DFT results

PET-OMAD-S (machine-learned potential) gives ordered Mo<sub>0.5</sub>W<sub>1.5</sub>OsTe<sub>4</sub> (space group P1, no. 1) a volume of 24.8 Å³ per atom. DFT-PBEsol predicts that Mg2Au3Ag4 (space group C2/m) has a volume of 16.9 Å³ per atom. DFT-r2SCAN predicts that MgCdZnTe<sub>3</sub> (space group C2, no. 5) has a volume of 32.4 Å³ per atom. DFT-r2SCAN predicts that In<sub>2</sub>CrO<sub>6</sub> (space group I-42m, no. 121) has a volume of 12.3 Å³ per atom. DFT-r2SCAN predicts that ordered LaPSe<sub>0.875</sub>S<sub>0.125</sub> (space group Pm, no. 6) has a volume of 24.9 Å³ per atom. DFT-r2SCAN gives vanadium(IV) oxide (space group Cmcm, no. 63) a volume of 11.8 Å³ per atom. Experimentally, VO2 (P21/c) has a volume of 9.79 Å³/atom (diffraction). PET-MAD-S 1.6 (machine-learned potential) predicts that La<sub>2</sub>Pd<sub>3</sub>Pt<sub>9</sub>Sb<sub>2</sub> (space group I4/mmm, no. 139) has a volume of 17.6 Å³ per atom. DFT-PBEsol predicts that Nb<sub>2</sub>Mn<sub>3</sub>Al (space group P6<sub>3</sub>/mmc, no. 194) has a volume of 13.3 Å³ per atom. DFT-HSE06 predicts that ordered Ba<sub>0.25</sub>Sr<sub>0.75</sub>PtTe (space group C2/m, no. 12) has a volume of 27.1 Å³ per atom. r2SCAN+rVV10 predicts that ordered TiMnCoSn<sub>0.25</sub>Ge<sub>0.75</sub> (space group P-43m, no. 215) has a volume of 12.3 Å³ per atom. DFT-PBEsol predicts that Pd<sub>4</sub>Au<sub>4</sub>Ag (space group I4/mmm, no. 139) has a volume of 15.8 Å³ per atom. DFT-r2SCAN gives NaIrS<sub>2</sub> (space group P-3m1, no. 164) a volume of 17.9 Å³ per atom. DFT-HSE06 predicts that Rb<sub>2</sub>CdNiF<sub>6</sub> (space group Fm-3m, no. 225) (remark: not the ground state) has a volume of 15.5 Å³ per atom. DFT-HSE06 gives Mg3V2O8 (space group R-3m) a volume of 11.1 Å³ per atom. r2SCAN+SOC predicts that Ga<sub>4</sub>BAs<sub>3</sub>Sb<sub>2</sub> (space group R3m, no. 160) has a volume of 23.0 Å³ per atom. DFT-PBEsol predicts that Bi3SbSeTe5 (space group Imm2) has a volume of 31.1 Å³ per atom. SevenNet-0 (machine-learned potential) predicts that Sr2PdZn (space group R3m) has a volume of 35.0 Å³ per atom. DFT-PBEsol gives Hf<sub>2</sub>IrAl<sub>8</sub> (space group P4/mmm, no. 123) a volume of 16.7 Å³ per atom. DFT-r2SCAN predicts that Mg<sub>2</sub>Pd<sub>4</sub>In<sub>3</sub> (space group P-3m1, no. 164) has a volume of 17.5 Å³ per atom. MS1 predicts that Zn2AlGa3Se4S4 (space group P222) has a volume of 22.7 Å³ per atom. r2SCAN+rVV10 gives PtNi<sub>2</sub>Cu<sub>3</sub> (space group R-3m, no. 166) a volume of 11.8 Å³ per atom. DFT-PBEsol gives SrMgCu<sub>2</sub>P<sub>2</sub> (space group C2/m, no. 12) (remark: doubtful: it relaxed to a cell whose proportions differ from the given one's by over 8%) a volume of 17.2 Å³ per atom. DFT-PBEsol gives orthorhombic NaAcPb2Se3S (space group Imm2) a volume of 28.1 Å³ per atom. PET-MAD-S 1.6 (machine-learned potential) gives ordered Ba<sub>0.5</sub>Sr<sub>0.5</sub>AuSn (space group Imm2, no. 44) a volume of 30.3 Å³ per atom.